G0W0 from r2SCAN predicts that MgAl2O4 spinel [Fd-3m] has a calculated least direct gap by G0W0 with spin-orbit coupling of 8.80 eV and a calculated excess of the least direct gap over the band gap by G0W0 with spin-orbit coupling of 0.00 eV.
r2SCAN gives trigonal BaCrO6Re [P312, trigonal] a density of 5.96 g/cm³, an energy above competing phases of 43 meV/atom and a cohesive energy of 5.69 eV/atom.
r2SCAN+D4 predicts that monoclinic NbTa2Te6 [C2/m, monoclinic] has an exfoliation energy of 21.91 meV/Å².
r2SCAN gives the (102) surface of TaNiP2 [Pnma] (no spin) a work function of 4.9 eV.
r2SCAN predicts that the (510) surface of NbW4 [C2/m] has a surface energy of 3.3 J/m².
rev-vdW-DF2 predicts that rhombohedral BiInSe3 [R3m, rhombohedral] has a net magnetic moment of 0.0 μB per atom.
r2SCAN+U gives monoclinic Cu2NiO5Si (2 0 1) [C2/m, monoclinic] a surface energy of 1.0 J/m².
RPBE predicts that La7Ni16 [I-42m] has an adsorption energy of O by RPBE of -1.61 eV.
HSE06 predicts that tetragonal BaHfN2 [P4/nmm, tetragonal] has a calculated least direct gap of 2.27 eV and a calculated band gap with spin-orbit coupling of 2.16 eV. As measured, it has a smallest direct gap of 2.18 eV (298 K, diffuse reflectance) and a band gap of 2.17 eV (polycrystal, optical absorption edge).
r2SCAN+rVV10 gives monoclinic GePb2Se2Te2 (1 0 -1) [P2_1/m, monoclinic] a surface energy of 0.2 J/m².
r2SCAN gives the (10-13) surface of V2Ru3Be [P-3m1] a work function of 4.8 eV.
G0W0 from HSE06 with spin-orbit coupling gives hexagonal Al3C3Lu [P6_3/mmc, hexagonal] (start: HSE06) a calculated band gap of 1.0 eV.
r2SCAN gives the (310) surface of BaSr3O4 [Pm-3m] a surface energy of 0.7 J/m².
r2SCAN gives orthorhombic Al4FeMn [Cmmm, orthorhombic] a largest atomic moment of 3.06 μB, a magnetisation of 0.00 T, a size of the spin polarisation at Fermi level of 0.00 % and a lead of parallel spins over the best other order of -65.3 meV per magnetic atom.
r2SCAN predicts that tetragonal AsLaNi2Sb (2 0 1) [P4/nmm, tetragonal] (non-spin-polarized) has a surface energy of 1.1 J/m².
r2SCAN predicts that a neutral missing Ni atom (VNi) in orthorhombic NdNiSn [Pnma, orthorhombic] (remark: 4f moments left out) has a change of the net moment by a vacancy of 0.00 μB.
HSE06 predicts that a neutral missing S atom (VS) in monoclinic Cd2HgS3 [Cc, monoclinic] (S-rich conditions) has a formation energy of 2.1 eV.
r2SCAN+rVV10 predicts that Cu2Cd3Cl8 [C2/m] has a formation energy of -1.2 eV per atom.
r2SCAN predicts that monoclinic Al2GaP3 (1 3 -3) [Cc, monoclinic] has a surface energy of 1.0 J/m².
r2SCAN gives orthorhombic As2Ba2Zn [Ibam, orthorhombic] a volume of 31 Å³ per atom. As measured, it has a volume of 30.14 Å³/atom (200 K, diffraction).
r2SCAN predicts that Pd5HgP [P4/mmm] has a volume of 16 Å³ per atom.
r2SCAN gives hexagonal Ni7Sn (0001) [P-6m2, hexagonal] a surface energy of 1.6 J/m².
r2SCAN gives orthorhombic B2Fe6Si [Immm, orthorhombic] a formation energy of -0.2 eV per atom.
RPBE gives tetragonal Pd6SbSnTe (0 0 1) [I4mm, tetragonal] an adsorption energy of O by RPBE of 1.74 eV, an adsorption energy of CO by RPBE of -0.83 eV and an adsorption energy of O less that of CO by RPBE of 2.568 eV.
r2SCAN+rVV10 gives orthorhombic K2S2Zn [Ibam, orthorhombic] a density of 2.69 g/cm³, an energy above competing phases of -46 meV/atom and a cohesive energy of 3.21 eV/atom.
r2SCAN predicts that rhombohedral Al2CoFe4 [R-3m, rhombohedral] has a mean energy of a set of vacancies of 1.20 eV.
HSE06 gives hexagonal AgPSr [P6_3/mmc, hexagonal] a calculated band gap of 0.9 eV.
optB86b-vdW gives orthorhombic SiTe [Cmc2_1, orthorhombic] a flatness of the equilibrium shape of 2.569, a share of the equilibrium shape on its main form of face of 53 % and a mean surface energy of the equilibrium shape of 0.36 J/m².
HSE06 predicts that MgZnO2 [Pmc21] has a net magnetic moment of 0.0 μB per atom.
r2SCAN gives monoclinic BaO10Sc2Si3 [P2_1/m, monoclinic] a formation energy of -3.4 eV per atom.
r2SCAN+rVV10 predicts that monoclinic Au7Zn [C2/m, monoclinic] has a volume of 17 Å³ per atom.
r2SCAN predicts that the (1 0 0) facet of forsterite (Mg2O4Si) has a semilocal electron affinity of 0.22 eV and a semilocal ionisation energy of 5.88 eV.